First-principles data

CdMnO2 (space group P3m1) / rSCAN (remark: not the ground state) / net magnetic moment μ: 1.23 μ_B/atom
CoPtNi₂ (space group P2/m) / PBEsol / net magnetic moment μ: 0.84 μ_B/atom
PdFe₂ (space group I4/mmm) / PW91 / net magnetic moment μ: 1.94 μ_B/atom
PdFeCoNi (space group Pmmm) / PBEsol / net magnetic moment μ: 1.41 μ_B/atom; vs experimental value: Fe0.25Co0.25Ni0.25Pd0.25 (alloy, Fm-3m): saturation moment per atom 1.478 μB (magnetization isotherm at 50 K)